Computed values

compound; space group; case; theory; remark; result; experiment
ScWSi; P-62m; -; r²SCAN; -; bulk elastic modulus 156 GPa; -
2H-silver gallate; -; -; r²SCAN+rVV10; -; net magnetic moment μ 0.0 μ_B/atom; -
MnCaF6; R-3, No. 148; -; r²SCAN+U; the magnetic order is undecided; net magnetic moment μ 0.4 μ_B/atom; -
Bi2Ge3O9; P63/m, No. 176; -; HSE06; -; mean atomic volume 15 Å3/atom; volume 14.86 Å³/atom (diffraction)
Fe5CrP6O24; R3, No. 146; -; a search for hops corrected in HSE06 (with a learned potential, which alone relaxed some or all structures); here with no correction for the supercell's size; HSE06 hydrogen interstitial migration energy for three-dimensional diffusion 1.097 eV; -
Ni2GaO4; Fd-3m; -; r²SCAN; -; mean atomic volume 10 Å3/atom; -
Ti3MnNd3NaO12; P1, No. 1; (11-1) facet; r²SCAN; -; surface formation energy 1.3 J/m2; -
Sn3AlZr5; P63/mcm, No. 193; -; r²SCAN; -; bulk elastic modulus 113 GPa; -